First-principles data

La2 P2 Pt1 Rh1 (P-6m2, hexagonal) was studied in GGA-PBEsol, where its incompressibility equals 127 GPa.

Be1 Mg3 S4 (I-42m, tetragonal) was studied in MACE-MPA-0 (machine-learned potential), where its formation energy equals -1.29 eV/atom.

Within PBEsol on HSE06 bands + spin-orbit coupling, zinc-blende BeSe (F-43m) (+1.6% biaxial strain in the (110) plane) is found to have an electron mobility averaged over all directions at 300 K of 411.6 cm2/V·s, an average electron mobility in the strained plane at 300 K of 429.8 cm2/V·s, an out-of-plane electron mobility at 300 K under in-plane strain of 375.3 cm2/V·s, a direction-averaged hole drift mobility at 300 K of 278.9 cm2/V·s, an in-plane averaged hole mobility μh (strained plane, T = 300 K) of 171.9 cm2/V·s and an out-of-plane hole mobility at 300 K (normal to the strain plane) of 492.9 cm2/V·s.

Within PET-OMat-S (machine-learned potential), Cu1 Mn1 Ni2 (C2/c, monoclinic) (remark: not the ground state) is found to have a G_Hill of 62.91 GPa, a Young's modulus (Voigt–Reuss–Hill average) of 164.5 GPa, a highest Gamma-point phonon wavenumber of the calculated cell of 290.2 1/cm, a Poisson's ratio νH in the Hill approximation of 0.308, a longitudinal sound velocity vl (polycrystalline) of 5.186 km/s and a vt (polycrystal) of 2.734 km/s.

Within PET-OMAD-S+D3(BJ) (machine-learned potential), Mg2 S2 Te1 Zn1 (Cmc2_1, orthorhombic) is found to have a formation energy of -1.05 eV/atom.

Mo4 Nb3 Ti1 (P4/mmm, tetragonal) was studied in GGA-PBEsol, where its V/N equals 16.1 Å^3/atom.

Se2 Si1 (I-42d, tetragonal) was studied in PBEsol+D3 (remark: doubtful: it relaxed to a cell whose proportions differ from the given one's by over 8%), where its V/N equals 24.7 Å^3/atom. Measurements on Se2 Si1 (Ibam) find a volume of 28.25 Å³/atom (diffraction).

Bi1 F6 Li1 (P312, trigonal) was studied in HISS+SOC, where its V/N equals 13.3 Å^3/atom. Measurements on Bi1 F6 Li1 (R-3) find a volume of 13.55 Å³/atom (diffraction).

Cd2MgS2Se (Imm2) was studied in GGA-PBEsol, where its V/N equals 25.1 Å^3/atom.

Within GGA-PBEsol, B1 Co1 Mn1 (Fmmm, orthorhombic) is found to have a V/N of 8.5 Å^3/atom.

Within HSE, As1 Br2 Cl4 K2 Na1 (I4/mmm, tetragonal) is found to have a lowest optical phonon frequency at Γ (imaginary shown as negative) of -60.05 1/cm.

Hf1 N4 Nb2 Ta1 (P4mm, tetragonal) was studied in M06-SX, where its calculated bandgap energy equals 0.00 eV.

Within r2SCAN-L, Ga1 Ti1 W2 (P4/mmm, tetragonal) is found to have a V/N of 15.7 Å^3/atom.

Ta2Mn (I4/mmm) was studied in HSE03+SOC, where its V/N equals 15.5 Å^3/atom.

Nb2 Re1 Zn1 (P4/mmm, tetragonal) was studied in MS0, where its DOS near EF (about ±0.2 eV) equals 0.642 states/eV per atom and its mean magnitude of the group velocity on the Fermi surface equals 3.912 10⁵ m/s.

Cd1 In2 N4 Si1 (I-42m, tetragonal) (under 15 GPa) was studied in DFT-LDA, where its calculated direct band gap equals 1.497 eV.

Within GGA-PBEsol, Hg3 Se1 Te3 Zn1 (Pmm2, orthorhombic) (+2.4% (001) biaxial strain) is found to have an E(ε) − E(0) of 4.512 meV atom⁻¹ and an average in-plane stress (tensile positive) of 0.936 GPa.

O4 Si1 Sr2 (I4/mmm, tetragonal) was studied in r²SCAN, where its orientationally averaged effective hole mass (harmonic average) equals 1.116 m_0.

Within GGA-PBEsol, In2 N3 Sc1 (Imm2, orthorhombic) is found to have an incompressibility of 140 GPa.

Ag1 O2 Rb5 Te1 (P4/mmm, tetragonal) was studied in GAM, where its V/N equals 36.5 Å^3/atom.

Within r2SCAN+rVV10, antiperovskite Sr3PbO ((110)-plane biaxial strain: +2%, cell clamped out of plane) is found to have an E(ε) − E(0) of 7.939 meV atom⁻¹ and an average in-plane stress (tensile positive) of 2.250 GPa.

Al3GaP2As2 (Amm2) was studied in GGA-PBEsol, where its lowest optical phonon frequency at Γ (imaginary shown as negative) equals 72.26 1/cm, its ε∞ (isotropic average) equals 9.612 and its n_avg (long-wavelength limit, mean over directions) equals 3.100.

Within r2SCAN+rVV10, ordered NiTe0.25S0.75 (Pm, monoclinic) (uniaxial strain ∥ [100]: -0.75%) is found to have a V/N of 17.0 Å^3/atom.

Within r²SCAN, C4 Cu1 Ga1 N4 (P-43m, cubic) ([111] axis strained by +1.5%, remaining dimensions unchanged) is found to have an average nearest-neighbour interatomic distance of 1.314 Å, a shortest Cu–X distance (X in the first shell) of 1.939 Å and a longest Cu–X distance (X = first-shell neighbor) of 1.942 Å.